Calculated properties

Within HSE06@PBE, the (111) face of vacancy-ordered double perovskite caesium hexachloroplumbate(IV) (12.5 Å film) is found to have a calculated lowest direct band-gap energy E_dir of 2.693 eV.
ordered Sn₀.₅Ge₀.₅N(010) [No. 46] (11.7 Å film) was studied in DFT-HSE06, where its calculated lowest direct band-gap energy E_dir equals 1.720 eV.
rock-salt lead monotelluride(001) [No. 225] (13.1 Å film) was studied in RPBE, where its calculated lowest direct band-gap energy E_dir equals 1.210 eV. In the lab, bulk PbTe (rocksalt, Fm-3m) shows a smallest direct gap of 0.32 eV (300 K).
Within DFT-PBEsol, 3R-copper indium oxide(11-20) (8.3 Å film) is found to have a calculated lowest direct band-gap energy E_dir of 0.288 eV.
Within HSE06@PBE, tetragonal magnesium dihydride(100) (11.3 Å film) is found to have a calculated lowest direct band-gap energy E_dir of 4.715 eV.
Within DFT-PBE, ilmenite-type magnesium metastannate(0001) [No. 148] (13.9 Å film) is found to have a calculated lowest direct band-gap energy E_dir of 3.267 eV.
Within WC, hexagonal trisodium antimonide [No. 194] is found to have a calculated lowest direct band-gap energy E_dir of 0.390 eV. As measured, Na3Sb (P63/mmc) has a band gap of 1.1 eV (α).
Ga₃AlP₂As₂(010) [No. 8] (9.8 Å film) was studied in HSE06@PBE, where its calculated lowest direct band-gap energy E_dir equals 1.968 eV.
Ga₃As₂Sb(010) [No. 44] (18.5 Å film) was studied in HSE06@PBE, where its calculated lowest direct band-gap energy E_dir equals 1.093 eV.
α-cristobalite silicon(IV) oxide(100) [No. 92] (5.0 Å film) was studied in DFT-HSE06, where its calculated lowest direct band-gap energy E_dir equals 7.633 eV. Experiment gives bulk SiO2 (P42/mnm) an optical gap of 8.75 eV (single crystal, 290 K, optical absorption threshold).
Within HSE06+D3(BJ), a sheet of Bi₂Sb₂Se₃Te₃ [No. 6] (2 layers) is found to have a calculated lowest direct band-gap energy E_dir of 0.659 eV.
Within SCAN, the (110) surface of chalcopyrite ZnSnAs2 [I-42d] (6.2 Å film) is found to have a calculated lowest direct band-gap energy E_dir of 0.639 eV. When bulk ZnSnAs2 (I-42d) is measured, the band gap is 0.73 eV.